We ran r2SCAN+U on Rb3Fe2O5 [Cm] and found that its mean atomic volume is 22.4 Å³/atom. When KBaMnO3 [P21/m] is calculated with r2SCAN+U, the mean atomic volume is 18.0 Å³/atom. When Mg2ZnNi3O6 [C2/m] is calculated with r²SCAN, the mean atomic volume is 9.2 Å³/atom. We ran r2SCAN+U on LuZnFeO4 [R3m] and found that its mean atomic volume is 12.2 Å³/atom. We ran r2SCANh on ZnInSnN3 [Cm] and found that its mean atomic volume is 14.1 Å³/atom. We ran r²SCAN on Li3B2O4F [C2/c] and found that its mean atomic volume is 8.6 Å³/atom. We ran r²SCAN on Pd6HgZn [P4/mmm] and found that its mean atomic volume is 15.3 Å³/atom. We ran r²SCAN on beta-cristobalite-type GeO2 [I-42d] and found that its mean atomic volume is 16.1 Å³/atom. Experiment gives GeO2 (P42/mnm) a volume of 9.21 Å³/atom (diffraction).